DFT results

Calculations on cubic perovskite CaSnO3 [Pm-3m] with WC yield an average electron effective mass of 0.22 m0. With DFT-PBEsol, we obtain for Sr2ZnN2 [I4/mmm] (+2% equibiaxial strain in (100)) an average electron effective mass of 0.30 m0. With DFT (LDA), we obtain for δ′-NbN [P63/mmc] (+3% biaxial strain in the (0001) plane) a density of electronic states g(E) within roughly 0.2 eV on either side of the Fermi level of 0.259 states/eV per atom, a ⟨vF⟩ of 4.975 10⁵ m/s, an E(ε) − E(0) of 41.43 meV per atom and an average in-plane stress (tensile positive) of 20.67 GPa. With LAK, we obtain for TlBiSe2 [R-3m] a calculated VBM–CBM gap of 0.9 eV. With DFT-PBEsol, we obtain for Y2PdZnSn4 [P4/mmm] an enthalpy of formation of -0.6 eV per atom. Calculations on InGa2N2As [P3m1] with DFT (r2SCAN) yield a density of electronic states g(E) within roughly 0.2 eV on either side of the Fermi level of 0.097 states/eV per atom. Calculations on TiWCSi [R3m] with PET-OMat-S (machine-learned potential) yield a cell volume per atom of 13 Å³/atom. Calculations on CoNi3Si4 [R3] (+1% [0001] uniaxial strain) with DFT-PBEsol yield a cell volume per atom of 11 Å³/atom. Calculations on HfW2TiO8 [P2/m] (biaxially strained by +2.4% in the (001) plane, cell otherwise fixed) with DFT-PBEsol yield a density of electronic states g(E) within roughly 0.4 eV on either side of the Fermi level of 0.577 states/eV per atom, an E(ε) − E(0) of 19.82 meV per atom and an average in-plane stress (tensile positive) of 11.35 GPa. With DFT (LDA), we obtain for CdZnSSe [P3m1] (at 2 GPa) a lowest optical phonon frequency at Γ (imaginary shown as negative) of 39.92 1/cm. In experiments on Rh (Fm-3m) at ambient pressure, the volume is 13.75 Å³/atom (diffraction). Calculations on Rh (metallic rhodium) [Fm-3m] (P = 5 GPa) with MEAM (force field) yield a cell volume per atom of 13 Å³/atom. With DFT-PBE, we obtain for a 2D sheet of MgCaCl4 an enthalpy of formation of -2.1 eV per atom. With MACE-MPA-0+D3(BJ) (machine-learned potential), we obtain for W3MoSe5Te3 [Pm] a VRH shear modulus G of 33.52 GPa, a Young's modulus E in the Hill approximation of 85.55 GPa and a Poisson's ratio (Voigt–Reuss–Hill average) of 0.276. Calculations on Ag2Cu2Al [R3m] (+0.8% equibiaxial strain in (0001)) with DFT-PBEsol yield a density of electronic states g(E) within roughly 0.2 eV on either side of the Fermi level of 0.303 states/eV per atom, an E(ε) − E(0) of 1.111 meV per atom and an average in-plane stress (tensile positive) of 1.678 GPa. With DFT-PBEsol, we obtain for WNb2VO8 [Pm] (-1.5% [100] uniaxial strain) a largest O–ligand distance in the first coordination shell of 2.068 Å and a strain averaged over the two transverse directions of 0.589 %. With GFN1-xTB (tight binding), we obtain for rocksalt gallium(III) nitride [Fm-3m] (biaxially strained by -4.5% in the (001) plane, cell otherwise fixed) a lowest optical phonon frequency at Γ (imaginary shown as negative) of -95.89 1/cm. Calculations on Co3Al2GeO8 [Imm2] with DFT-PBEsol yield a maximum spin magnetic moment on a single atom of 2.204 μB. With MACE-MPA-0 (machine-learned potential), we obtain for Mg2Cu2SiGeO8 [Imm2] (+2.4% equibiaxial strain in (100)) a cell volume per atom of 11 Å³/atom. With DFT-PBEsol, we obtain for HfNb3O8 [Cm] a calculated VBM–CBM gap of 0.0 eV. With DFT-PBEsol, we obtain for TiSb (titanium monoantimonide) [P63/mmc] (initialized in the wurtzite phase) a density of electronic states g(E) within roughly 0.2 eV on either side of the Fermi level of 1.341 states/eV per atom, a ⟨vF⟩ of 2.192 10⁵ m/s and a total energy with respect to the P63/mmc structure of 418.5 meV per atom. Calculations on TiNbCN [P4/mmm] with rev-vdW-DF2 yield a Debye temperature from elastic constants of 818.2 K. Calculations on PbMgF4 [Pmn21] with DFT-PBE yield an enthalpy of formation of -2.8 eV per atom. With PBE+D3(BJ), we obtain for TaNbSe2Te2 [P3m1] a density of electronic states g(E) within roughly 0.2 eV on either side of the Fermi level of 0.931 states/eV per atom. With DFT-PBE, we obtain for CdSnN2 [R3m] an enthalpy of formation of 0.4 eV per atom. Calculations on B2 MgAg [Pm-3m] with PET-OMAD-S (machine-learned potential) (remark: without LO-TO splitting) yield a highest optical phonon frequency at Γ of 210 1/cm. With PET-OMat-S (machine-learned potential), we obtain for Cs4Ge3S3 [Fmm2] an enthalpy of formation of -0.6 eV per atom. With DFT-PBE, we obtain for ordered Si0.5Sn0.5 [I-4m2] (P = 3 GPa) a cell volume per atom of 21 Å³/atom. With PET-OMat-S (machine-learned potential), we obtain for ordered In0.75Ga0.25N [P3m1] (+1% equibiaxial strain in (0001)) a cell volume per atom of 15 Å³/atom. With RPBE, we obtain for MoSnSe4 [Imma] (remark: doubtful: it includes the strain energy of another functional's geometry) an enthalpy of formation of -0.3 eV per atom. With DFT-PBE, we obtain for Au3Ag3Sn2 [Amm2] (-3.6% biaxial strain in the (001) plane) a largest Au–ligand distance in the first coordination shell of 3.209 Å and a strain component in the direction normal to (001) of 5.950 %. Calculations on a 2D sheet of CrSBr (chromium sulfur bromide) (uniaxially strained in-plane by +1.2%, normal to a shortest lattice vector) with WC yield an electron affinity of 5.5 eV. Experiment gives unstrained BPO4 (I-4) a volume of 10.38 Å³/atom (diffraction). With DFT-PBE, we obtain for cristobalite-type boron phosphate (-2% equibiaxial strain in (001)) a cell volume per atom of 11 Å³/atom.